Within DFT (r2SCAN), PbSe (lead selenide) (P63/mmc) is found to have a volume of 36 Å³/atom. In experiments on PbSe (Fm-3m), the volume is 28.71 Å³/atom (diffraction).
GeSi3 (R3m) ((0001)-plane biaxial strain: +1%) was studied in PET-OMat-S (machine-learned potential), where its volume equals 21 Å³/atom.
Within BLYP, Bi2SnSr (I4/mmm) (uniaxial [110] strain of +0.8%) (remark: doubtful: it relaxed to a cell whose proportions differ from the given one's by over 8%) is found to have a volume of 38 Å³/atom.
Within GFN1-xTB (tight binding), MoNbS4 (P-6m2) is found to have a volume of 17 Å³/atom.